First-principles data

* rock-salt strontium oxide [Fm$\bar{3}$m, No. 225]: AM05 theoretical lowest direct band-gap energy E$_{dir}$ 3.372 eV [experiment: smallest direct gap = 5.79 eV (NaCl type, single crystal, 2 K, direct gap at X point)]
* CaRhF$_6$ [R$\bar{3}$, No. 148]: PBEsol+DMFT largest persistent d-electron local moment in the paramagnet 0.920 μ_B, instantaneous d-shell moment (maximum over sites) 1.344 μ_B
* CdTiTeO$_6$ [P$\bar{3}$1c, No. 163]: DFT-r2SCAN conduction-band effective mass 0.77 m0
* Mg$_2$Sc$_2$O$_5$ [P6$_3$/mmc, No. 194]: DFT-HSE06 (remark: doubtful: it includes the strain energy of another functional's geometry) enthalpy of formation -3.24 eV per atom
* MoNbS4 [Pmma]: mBEEF theoretical energy gap 0.00 eV
* MgPb$_2$SeTe$_2$ [Immm, No. 71]: DFT-HSE06 (remark: doubtful: it includes the strain energy of another functional's geometry) enthalpy of formation -0.66 eV per atom
* Cs$_2$NaNbOF$_5$ [I4mm, No. 107]: DFT (LDA) DOS within ~0.2 eV of E$_F$ 0.542 states/eV per atom
* ordered Mg$_{0.5}$Cd$_{0.5}$Se [P$\bar{4}$m2, No. 115]: MACE-MPA-0 (machine-learned potential) G$_H$ 15.30 GPa, E$_{VRH}$ 40.99 GPa, stiffness matrix element C11 68.10 GPa, stiffness matrix element C12 23.27 GPa, stiffness matrix element C13 36.79 GPa, stiffness matrix element C33 52.78 GPa
* Fe$_2$PtPdNi$_4$ [P4/mmm, No. 123]: DFT-PBEsol volume 11.9 Å³/atom
* Be$_2$Zn$_3$Te$_5$ [R3m, No. 160]: DFT-r2SCAN reciprocal of the direction-averaged inverse hole effective mass 0.288 m0
* TiO2-II [Pbcn]: DFT-r2SCAN G$_H$ 97.18 GPa, E$_{VRH}$ 255.6 GPa, ν$_H$ 0.315, v$_L$ (polycrystal) 9.145 km/s, polycrystalline transverse sound velocity 4.750 km/s [experiment: TiO2 (phase not stated): shear modulus = 115 GPa; TiO2 (rutile, P42/mnm): Young's modulus = 282 GPa (polycrystal, 298 K), longitudinal speed of sound = 9.2 km/s (polycrystal), transverse speed of sound = 5.137 km/s (single crystal, 298 K, Hill average from single-crystal constants, ultrasonic pulse); TiO2 (tetragonal): Poisson's ratio = 0.268 (polycrystal, 293 K)]
* LiNa$_2$F$_6$ [P321, No. 150]: PBEsol+D3(BJ) (remark: doubtful: it includes the strain energy of another functional's geometry) enthalpy of formation -1.60 eV per atom
* Nb4GaC2 [R-3m], -1% uniaxial strain along [11-20]: DFT-HSE06 theoretical energy gap 0.00 eV
* In2Ga2Al3As7 [R3m], on the lattice of In2Ga2Al3P7: DFT-PBEsol median photon energy hν for optical transitions 4.261 eV
* Ti3MoCu4 [R-3m]: EAM (force field) volume 14.6 Å³/atom
* Mn$_3$Pt$_2$Fe$_3$ [R$\bar{3}$m, No. 166], at 1.5 GPa: DFT-HSE06 (remark: not the ground state) theoretical energy gap 0.00 eV
* wolframite-type MgWO4 [P2/c]: CAM-B3LYP theoretical energy gap 7.94 eV [experiment: band gap = 4.06 eV (wolframite, direct, optical absorption)]
* PbHgTe$_2$ [P4/mmm, No. 123]: BEEF-vdW volume 33.3 Å³/atom
* TaPt$_6$Ga [P4/mmm, No. 123]: DFT (LDA) enthalpy of formation -0.63 eV per atom
* AuInS$_2$ [P4$_2$/m, No. 84], +1% equibiaxial strain in (001): DFT-HSE06 conduction-band effective mass 1.13 m0
* Li$_2$Ba$_2$BiSb [Imma, No. 74]: B1WC theoretical lowest direct band-gap energy E$_{dir}$ 0.919 eV
* ordered BeMg$_{2.5}$Zn$_{0.5}$S$_4$ [C2, No. 5]: MACE-MPA-0 (machine-learned potential) volume 20.3 Å³/atom
* CoNi$_5$ [Cmmm, No. 65]: DFT-PBEsol enthalpy of formation 0.00 eV per atom
* BaIrO3 [P63/mmc]: PET-OMAD-S (machine-learned potential) volume 14.3 Å³/atom [experiment: BaIrO3 (Pm-3m): volume = 13.79 Å³/atom (diffraction)]
* MnFe$_3$Co$_3$ [Fmm2, No. 42]: MEAM (force field) G$_H$ 64.47 GPa, E$_{VRH}$ 174.1 GPa, ν$_H$ 0.350, v$_L$ (polycrystal) 5.826 km/s, polycrystalline transverse sound velocity 2.798 km/s, θ$_D$ from elastic constants 414.9 K
* HfSn$_3$S$_6$Se$_2$ [P3m1, No. 156], +3% equibiaxial strain in (10$\bar{1}$0): HSE06+D3 lattice constant c 25.47 Å, theoretical density 4.813 g/cc, mean NN distance 2.568 Å, shortest center-to-vertex distance in the Hf coordination polyhedron 2.535 Å, maximum first-shell Hf–neighbour separation r$_{max}$ 2.570 Å, out-of-plane strain normal to (10$\bar{1}$0) -0.837 %
* Ga$_4$AlBAs$_4$Sb$_2$ [Cm, No. 8]: r²SCAN+SOC (remark: doubtful: it includes the strain energy of another functional's geometry) enthalpy of formation -0.26 eV per atom
* NiPt6In [P4/mmm]: PET-OMat-S (machine-learned potential) enthalpy of formation -0.19 eV per atom
* CdZnTiSe$_4$ [I$\bar{4}$, No. 82]: PET-OMat-S (machine-learned potential) lowest zone-center optical phonon frequency (negative if imaginary) 49.91 cm-1
* KCO$_2$H [Cmcm, No. 63]: TASK theoretical lowest direct band-gap energy E$_{dir}$ 5.625 eV
* Bi$_2$TeO$_6$ [Cmce, No. 64], -2% equibiaxial strain in (100): DFT-HSE06 theoretical energy gap 2.86 eV
* Ga4TiO8 [C2/m], +1.5% shear strain between [001] and [010]: DFT-PBEsol median photon energy hν for optical transitions 7.578 eV, strain-induced change in total energy 0.617 meV atom⁻¹, shear component of the stress tensor 1.174 GPa